DFT results

bridgmanite (magnesium metasilicate) by r²SCAN -> calculated Eg (direct) 7.135 eV; vs measured: MgSiO3 (enstatite, Pbca): band gap 8.8 eV (300 K, normal-incidence specular reflectance)
Co2 Si2 Th1 (space group I4/mmm, tetragonal) by PBEsol -> net magnetization 0.19 Bohr magnetons per atom
(0 0 1) iron surface (space group Fm-3m, cubic), 3.6 Å film by PBEsol -> calculated electronic band gap 0.00 eV; vs measured: bulk Fe (phase not stated): band gap 0 eV (a metal, no gap)
lead(II) fluoride (space group P212121, orthorhombic) by PBEsol -> mean atomic volume 17.7 Å^3/atom; vs measured: PbF2 (Fm-3m): volume 17.38 Å³/atom (diffraction)
C1 Fe2 Si1 Th1 (space group Cmcm, orthorhombic), neutral thorium vacancy, 30-atom cell, from the pure elements by r²SCAN (remark: doubtful: it includes the strain energy of another functional's geometry) -> defect formation enthalpy ΔHf 3.46 eV
(11-20) ordered CdS0.8Se0.2 surface (space group R3m, rhombohedral), 8.5 Å film by HSE06@PBE -> calculated Eg (direct) 2.389 eV
(11-20) NiAs-type PtSn surface, 8.2 Å film by revPBE -> WF 4.42 eV
S6 Sn1 Ti1 V1 (space group Cm, monoclinic) by MACE-MPA-0 (machine-learned potential) (remark: doubtful: it includes the strain energy of another functional's geometry) -> formation energy -0.76 eV per atom
Hf2 Mg1 O5 (space group Cmcm, orthorhombic) by PBEsol -> conduction-band effective mass 0.48 m_e
(0 1 0) ordered Si1.5Ge0.5C surface (space group Cc, monoclinic), 5.1 Å film by HSE06 -> calculated electronic band gap 0.00 eV
(0 0 1) Al1 Mg1 surface (space group Fd-3m, cubic), 10.6 Å film by LDA (remark: doubtful) -> D(E) averaged from about 0.2 eV below to about 0.2 eV above EF 0.458 states/eV per atom
NbSnS2Se2 (space group Cm) by PBE+D3(BJ) -> unit-cell parameter a 13.16 Å, b lattice parameter 3.582 Å, lattice constant c 6.578 Å, mass per unit volume 5.354 g/cm³, avg. NN distance rNN 2.531 Å, lattice angle β of the conventional cell 119.9 deg
S1 Se1 W1 (space group P-3m1, trigonal), chlorine on the sulfur site, 1 in 8 by MS2 (remark: doubtful: it includes the strain energy of another functional's geometry) -> substitution energy 1.65 eV
(11-20) ordered ZnS0.5Te0.5 surface (space group R3m, rhombohedral), 8.1 Å film by PBEsol -> ionization potential 5.48 eV
(1 1 0) B1 barium sulphide surface, 4.4 Å film by PBE0@PBE -> E_vac − E_CBM 1.00 eV; vs measured: BaS (cubic, Fm-3m): electron affinity 0.84 eV (800 K)
WSTe (space group P-3m1), sheet, 1 layer by HSE06@PBE -> calculated Eg (direct) 2.279 eV
MnZnSe2 (space group P-3m1), (10-10) surface, 9.8 Å film by MACE-MPA-0 (machine-learned potential) -> surface energy per unit area 0.30 J/m^2
rock-salt rubidium chloride (space group Fm-3m, cubic) by PBEsol -> unit-cell parameter a 6.543 Å, mass per unit volume 2.867 g/cm³, avg. NN distance rNN 3.272 Å, avg. distance from Rb to its 6 NNs 3.272 Å; vs measured: a = 6.59 Å (293 K, X-ray back-reflection), density 2.76 g/cm³ (cubic, 298 K)
ordered Hf0.5Ti0.5VO4 (space group Pm, monoclinic) by PBE -> mass per unit volume 3.650 g/cm³, avg. NN distance rNN 1.828 Å, unit-cell parameter a 6.020 Å, b lattice parameter 3.781 Å, lattice constant c 9.125 Å, lattice angle β of the conventional cell 91.96 deg
(1 0 0) Co2 Si2 Zr1 surface (space group I4/mmm, tetragonal), 5.6 Å film by vdW-DF-cx -> D(E) averaged from about 0.2 eV below to about 0.2 eV above EF 1.003 states/eV per atom
As4 Os1 Ru1 (space group P2/m, monoclinic), neutral arsenic vacancy (next to 1 As, 2 Os and 1 Ru), 24-atom cell by SCAN (remark: doubtful: the moment doesn't fit the electron count, so bands are partly filled on this k-mesh) -> cell spin magnetic moment 0.668 μB, highest spin magnetic moment among all atomic sites 0.109 μB
InGa4As5 (space group I-4), (100) surface, 4.6 Å film by LDA -> ionization potential 4.83 eV
C1 N1 Ti1 Zr1 (space group R3m, rhombohedral), tin on the titanium site, 14.3% Sn by LDA -> D(E) averaged from about 0.4 eV below to about 0.4 eV above EF 0.283 states/eV per atom
carbon (space group R-3m, rhombohedral), two-dimensional structure, 3 layers by optB88-vdW -> WF 4.47 eV; vs measured: C (P63/mmc): work function 4.8 eV (film, 7 layers, Kelvin probe force microscopy in ultra-high vacuum)